compound & symmetry & case & theory & result & experimental value \\
\hline
LuLiS$_{2}$ & #166 & - & r²SCAN & formation energy per atom -2.09 eV/atom & - \\
L10 CdPd & - & - & r²SCAN & cell volume per atom 16.9 Å³ per atom & volume = 16.64 Å³/atom (diffraction) \\
Al2Te2Se & Cc & - & r2SCAN+rVV10 & cell volume per atom 29.9 Å³ per atom & - \\
RhSrGe$_{2}$ & #63 & - & r²SCAN & bulk modulus K 85 GPa & - \\
TaLi$_{7}$O$_{6}$ & #146 & - & r2SCANh, of the electrons alone, at long wavelengths & birefringence 0.036; index of refraction 1.772 & - \\
BiLaO$_{4}$ & #15 & - & strained cells' levels (r2SCAN, without spin-orbit coupling) & electron deformation potential 2.0 eV & - \\
Ga$_{3}$In$_{2}$As$_{3}$S$_{3}$ & #25 & - & HSE06 & computed direct band gap 1.63 eV; computed SOC-corrected band gap 1.60 eV; theoretical density 4.55 g/cm3; energy relative to the most stable decomposition products 27 meV/atom & - \\
Ti3Al & P63/mmc & - & GGA-PBEsol & net magnetic moment μ 0.00 μB/atom & - \\
CrP$_{2}$O$_{7}$ & #4 & - & r2SCAN+U & formation energy per atom -2.30 eV/atom & - \\
ordered CuIn$_{0.5}$Ga$_{0.5}$Te$_{2}$ & #82 & temperature: 600, bands: hse06, carriers: holes, doping: 19 & r2SCAN's bands fitted to HSE06's (without spin-orbit coupling) & HSE06 bandgap used in the calculation 1.16 eV & - \\
V3GeC & Cmcm & - & r²SCAN & formation energy per atom -0.54 eV/atom & - \\
Zr$_{2}$GeTe & #194 & (10$\bar{1}$2) facet & r2SCAN+rVV10 & surface energy γ 1.47 J m-2 & - \\